Calculated properties

- pyrite-type stannic oxide: PET-MAD-S 1.6 (machine-learned potential) (remark: without LO-TO splitting) top zone-centre optical mode 661 cm-1; vs measured: SnO2 (rutile (cassiterite), P42/mnm): highest zone-centre phonon = 773 cm⁻¹ (Raman)
- CoW in Pm-3m, on the lattice of CoFe: DFT-LDA (remark: doubtful: the cells may be in different spin or electronic states, so their differences needn't come from the stated change; without LO-TO splitting) top zone-centre optical mode 205 cm-1
- WC-type ruthenium monoboride: r2SCAN meta-GGA (remark: without LO-TO splitting) top zone-centre optical mode 545 cm-1
- Ba2YO4 in I4/mmm: SevenNet-0 (machine-learned potential) (remark: without LO-TO splitting) top zone-centre optical mode 467 cm-1
- CrFe4Ni in F-43m: DFT (PBEsol) (remark: doubtful; without LO-TO splitting) top zone-centre optical mode 416 cm-1
- Cs2SnH6 in P-3m1: DFT-LDA (remark: without LO-TO splitting) top zone-centre optical mode 1547 cm-1
- LiYPtPb in F-43m: vdW-DF-cx (remark: without LO-TO splitting) top zone-centre optical mode 299 cm-1
- MnPSe in Pmn21: DFT (PBEsol) (remark: without LO-TO splitting) top zone-centre optical mode 433 cm-1
- Bi2Te2O7 in C2/m, +1% uniaxial strain along [100]: DFT (PBEsol) (remark: without LO-TO splitting) top zone-centre optical mode 673 cm-1
- CaHgO2 in R-3m: DFT (PBEsol) (remark: without LO-TO splitting) top zone-centre optical mode 659 cm-1
- In3GaTeS3 in Pm, +1% biaxial strain in the (001) plane: DFT (PBEsol) (remark: without LO-TO splitting) top zone-centre optical mode 324 cm-1
- wurtz-stannite CZSiS, +1.5% biaxial strain in the (001) plane, other dimensions held: r2SCAN meta-GGA (remark: without LO-TO splitting) top zone-centre optical mode 499 cm-1
- CsCl-type PdCu: DFT-LDA (remark: without LO-TO splitting) top zone-centre optical mode 230 cm-1
- In5Al2As4P3 in R3m, +6.75% shear strain between [1-100] and [0001]: r2SCAN meta-GGA (remark: without LO-TO splitting) top zone-centre optical mode 434 cm-1
- In3AsS3 in Cm, +1.5% uniaxial strain along [001]: DFT (PBEsol) (remark: without LO-TO splitting) top zone-centre optical mode 335 cm-1
- L12 Pt3Sn in Pm-3m, -1% biaxial strain in the (001) plane: rev-vdW-DF2 (remark: without LO-TO splitting) top zone-centre optical mode 172 cm-1